Q: What does revPBE give for Ba3Er2P4S16 [Pbcn, orthorhombic]?
A: The a-axis length is 19.794 Å, the cell length b is 10.586 Å and the c-axis length is 12.931 Å.
As measured, Ba3Er2P4S16 (Pbcn) has a = 19.078, b = 10.241, c = 12.568 Å (293 K, diffraction, on the paper's own axes).